HfZr3C2Si2 (space group Pm) by MACE-MPA-0 (machine-learned potential) => shear modulus (Hill average) 83.60 GPa, Young's modulus (Hill average) 212.1 GPa, highest zone-centre vibration of the computed cell 357.5 cm⁻¹, Poisson's ratio (Hill average) 0.268, longitudinal speed of sound in a polycrystal 5.899 km/s, transverse speed of sound in a polycrystal 3.320 km/s
O1-CoO2, free-standing 2D crystal, thickness 1 layer by vdW-DF-cx => work function 7.71 eV
wurtzite CuI (space group P63mc) by PBEsol => lattice constant a 4.212 Å, lattice constant c 6.937 Å, density 5.935 g/cm³, mean distance to the nearest neighbour 2.584 Å, shortest distance between two atoms 2.584 Å [lab value: a = 4.31 Å (wurtzite, 298 K); CuI (marshite, F-43m): density 5.63 g/cm³]
CdF2 (cadmium fluoride), (111)-oriented film, with a thickness of about 10 Å by PBEsol => electron affinity 5.33 eV
RbAlO2 (space group Pna21), (010) surface, 11.9 Å film by PBE => ionization potential 4.51 eV
ordered InSe0.5S0.5 (space group R3m) by r²SCAN+D4 => volume 28.2 Å³/atom
ScZr3Si4 (space group Imm2) by PBE => lattice constant a 3.804 Å, lattice constant b 7.501 Å, lattice constant c 9.964 Å, density 5.035 g/cm³, mean distance to the nearest neighbour 2.600 Å, shortest distance between two atoms 2.452 Å
MnNiTi2O6 (space group R3), V substituting for Ti (site 1 of 2), 1 in 8 by MS2 (remark: not the ground state) => net spin moment of the cell 13 μB, largest spin moment on one atom 1.654 μB
ordered Co2Hf0.5Zr0.5Si2 (space group C2/m) by RPBE => density of states within about 0.2 eV of the Fermi level 0.509 states/eV per atom
Sn3Si2GeC6 (space group Cm) by PW91 (remark: doubtful) => electron effective mass 0.31 m_e
CdI2-type FeI2, free-standing 2D crystal, thickness 1 layer by rev-vdW-DF2 (remark: not the ground state) => work function 5.14 eV
Ga3NAs2(11-20) (space group P3m1), film thickness 7.5 Å by PBEsol => ionization potential 5.16 eV
ordered Ge0.5Si2.5N4 (space group R-3m), neutral Ge_Si (4-fold site), 28 atoms per supercell, pure elements as reference by PBEsol => formation energy 2.03 eV
In2TeSe, sheet by PBEsol (remark: doubtful) => electron affinity 4.11 eV
SnPb4SeTe4 (space group R3m) by PET-OMAD-S (machine-learned potential) => shear modulus (Hill average) 20.35 GPa, Young's modulus (Hill average) 52.64 GPa, elastic constant C11 70.19 GPa, elastic constant C12 22.46 GPa, elastic constant C13 36.11 GPa, elastic constant C33 52.45 GPa
W2MoGeSi5 (space group Fmm2) by PET-MAD-S 1.6 (machine-learned potential) => lowest optical phonon at the zone centre (negative if imaginary) 143.8 cm⁻¹
ordered Cd0.75Zn0.25Se (space group Pmm2) by LDA => bulk modulus 59 GPa
Sc2AlN3 (space group P-3m1), (10-10) surface, 13.4 Å film by MS2 => ionization potential 3.96 eV
BiSbTe3 (space group R3m), free-standing 2D crystal, 2 layers thick by PBEsol+D3(BJ) (remark: doubtful) => electron affinity 4.51 eV
ordered BiSbSe1.5Te1.5, free-standing 2D crystal by WC (remark: doubtful) => electron affinity 4.80 eV
2H-WSSe (space group P63mc), sheet, 2 layers by HSE06 => theoretical smallest direct gap 1.565 eV [lab value: WSSe (alloy, P63/mmc): optical gap 1.77 eV (1 layer, micro-photoluminescence peak)]
ordered RbMgBr1.5I1.5 (space group P-6m2) by BLYP+D3 => bulk modulus 21 GPa
YScIn2N4 (space group R-3m) by MACE-MPA-0 (machine-learned potential) => volume 13.1 Å³/atom
intermetallic NaCu2 (space group Fd-3m) by r²SCAN => density of states within about 0.4 eV of the Fermi level 0.267 states/eV per atom